{"compound": "Zr2TiSnN4Cl4", "space_group": "Fmm2", "system": "sheet, 1 layer", "method": "HSE06", "computed E_g [eV]": 2.5}
{"compound": "Ga2AlP2As", "space_group": "#156", "method": "PBE0@PBE", "computed E_g [eV]": 2.6}
{"compound": "LaBiScAlO6", "space_group": "#82", "method": "PBE0", "computed E_g [eV]": 4.2}
{"compound": "vacancy-ordered double perovskite Cs2PbCl6 (110)", "space_group": "#225", "system": "slab thickness = 3.8 Å", "method": "HSE06@PBE", "computed E_g [eV]": 2.9}
{"compound": "Si2GeO6", "space_group": "#5", "method": "HSE06@PBE", "computed E_g [eV]": 6.5}
{"compound": "tantalum molybdenum nitride TaMo3N4", "space_group": "#12", "system": "(010) face, slab thickness = 5.7 Å", "method": "PBEsol", "computed E_g [eV]": 0.0}
{"compound": "Ni3Fe", "space_group": "Pmmn", "system": "(100) surface, 6.0 Å film", "method": "PBE", "computed E_g [eV]": 0.0}
{"compound": "SnGeO4 (010)", "space_group": "#65", "system": "slab thickness = 13.3 Å", "method": "HSE06@PBE", "computed E_g [eV]": 2.3}
{"compound": "diamond cubic Si (001)", "space_group": "#227", "system": "13.7 Å film with H-terminated surfaces", "method": "vdW-DF-cx", "computed E_g [eV]": 1.0, "observed": "bulk Si (adamantine, Fd-3m): band gap = 1.12 eV (300 K)"}
{"compound": "zinc tin sulfide ZnSnS2", "space_group": "#160", "system": "2D sheet, thickness of 2 layers", "method": "PBE0@PBE", "computed E_g [eV]": 2.7}
{"compound": "zirconium niobium boride ZrNbB4", "space_group": "#47", "method": "PBE", "computed E_g [eV]": 0.0}
{"compound": "intermetallic PtCuSn2 (010)", "space_group": "#58", "system": "slab thickness = 14.1 Å", "method": "PBEsol", "computed E_g [eV]": 0.0}
{"compound": "Ti2Cu", "space_group": "I4/mmm", "system": "(100) surface, 4.3 Å film", "method": "r2SCAN", "computed E_g [eV]": 0.0}
{"compound": "Ti2O", "system": "(10-11) film, about 11 Å thick", "method": "HSE06", "computed E_g [eV]": 0.0}
{"compound": "BiSbSeTe2", "space_group": "#160", "method": "HSE06", "remark": "doubtful: the step to a band edge, which was taken from another method's bands, may not hold here", "computed E_g [eV]": 0.2}
{"compound": "WSSe", "space_group": "#164", "system": "2D sheet, thickness of 2 layers", "method": "SCAN", "computed E_g [eV]": 1.5, "observed": "WSSe (P3m1): optical gap = 1.89 eV (film, 1 layer, 4 K, reflectance contrast and photoluminescence)"}
{"compound": "InGaAs2", "space_group": "P3m1", "system": "(11-20) surface, 8.3 Å film", "method": "PBE", "computed E_g [eV]": 1.3, "observed": "bulk Ga0.5In0.5As (alloy, F-43m): band gap = 0.81 eV"}
{"compound": "B20 MnSi (001)", "system": "slab thickness = 8.9 Å", "method": "LDA", "computed E_g [eV]": 0.0, "observed": "bulk MnSi (P213): band gap = 0 eV (a metal, no gap)"}
{"compound": "InGaSSe", "space_group": "R3m", "system": "sheet, 2 layers", "method": "PBE+D3(BJ)", "computed E_g [eV]": 1.2}
{"compound": "TiNiGeSi", "space_group": "#31", "method": "r2SCAN", "computed E_g [eV]": 0.0}
{"compound": "2H-GaAs (11-20)", "system": "slab thickness = 12.0 Å", "method": "HSE06@PBE", "computed E_g [eV]": 1.7, "observed": "bulk GaAs (zincblende, F-43m): band gap = 1.42 eV (298 K)"}
{"compound": "Li2BaSrB6S12", "space_group": "#1", "method": "PBE0", "computed E_g [eV]": 4.6}
{"compound": "zinc-blende SiGe (110)", "system": "3.9 Å film with H-terminated surfaces", "method": "HSE06", "computed E_g [eV]": 2.9, "observed": "Si0.5Ge0.5 (alloy, amorphous): optical gap = 1.45 eV (film, hydrogenated a-Si,Ge:H, about 50 at.% Ge, glow discharge, Tauc plot)"}
{"compound": "BaCa2Sb2", "space_group": "P-3m1", "system": "(11-20) surface, 5.1 Å film", "method": "HSE06@PBE", "computed E_g [eV]": 1.8}